In experiments on MgGeO3 (C2/c), the volume is 10.88 Å³/atom (293 K, diffraction). At the HSE06 level, CaIrO3-type magnesium metagermanate shows a cell volume per atom of 9.1 Å^3/atom. At the HSE06 level, the neutral carbon interstitial in Ca₄HfNb₃N₈ (R3̄m) (32-atom cell, μ_i = μ_i(pure element)) (remark: doubtful: it includes the strain energy of another functional's geometry) shows a ΔE_f of 3.71 eV. At the r2SCAN level, the Pt₂GeSn(100) surface (Pmmn) (4.0 Å thick) shows a vacuum work function of 4.82 eV. According to HSE06, a (100)-oriented film of SrInAlTe₄ (slab thickness of about 12 Å, indexed in the ordered cell, Te atoms nearest the surface replaced with S) has a theoretical bandgap of 1.97 eV. At the PET-MAD-S 1.6 (machine-learned potential) level, MoPd₅ (Cmmm) (remark: without LO-TO splitting) shows an ω_max(Γ) of 206 1/cm. At the r2SCAN level, the Sc₂ZrN₃(101̄0) surface (P3̄m1) (8.3 Å thick) shows a DOS within ~0.2 eV of E_F of 0.355 states/eV per atom. At the PBEsol+DMFT level, V4Ru8Ga3Si (Pmmm) shows a theoretical bandgap of 0.00 eV. According to r2SCAN+SOC, iridium incorporated on the ruthenium sublattice in V₂MoRu (P4/mmm) (substituted fraction x = 1/8) has a DOS within ~0.4 eV of E_F of 0.662 states/eV per atom. According to PBEsol, the SrH₄N₂(110) surface (I4₁/amd) (7.7 Å thick) has a surface energy σ of 0.33 J m-2. At the HSE06+D3(BJ) level, the neutral hydrogen interstitial in TaMoS₄ (R3m) (cell size N_atoms = 24) shows a DOS within ~0.4 eV of E_F of 0.192 states/eV per atom. At the LDA (VWN) level, cadmium incorporated on the aluminum sublattice in NbNi₂Al (P6₃/mmc) (substituted fraction x = 1/8) (remark: doubtful: the average over energy may be far from the value at the Fermi level itself, and can even change the other way) shows a DOS within ~0.4 eV of E_F of 0.614 states/eV per atom. At the vdW-DF2 level, the (100) surface of KPdH (Cmcm) (8.2 Å film) (remark: doubtful: it includes the strain energy of another functional's geometry) shows a surface energy σ of 0.40 J m-2. Experiment gives Cu2GaAlTe4 (alloy, I-42d) a band gap of 1.45 eV (nanostructure). At the PBEsol level, a neutral aluminum-site vacancy in Cu₂GaAlTe₄ (I4̄2m) (cell size N_atoms = 32) shows a theoretical width of the largest electronic gap close to E_F of 0.234 eV and a theoretical E_gap (HOMO-LUMO) of 0.000 eV. At the PBEsol level, a neutral platinum-site vacancy in Fe₄PtPd₃ (Cmmm) (32-atom cell, μ_i = μ_i(pure element)) shows a ΔE_f of 2.79 eV. According to r2SCAN, Ca₉In₄ (I4/m) has a formation energy from the elements of -0.42 eV/atom. At the HSE06 level, the (10-10) surface of SrCu3Si2 (P63/mmc) (3.5 Å film) shows a DOS within ~0.2 eV of E_F of 0.194 states/eV per atom.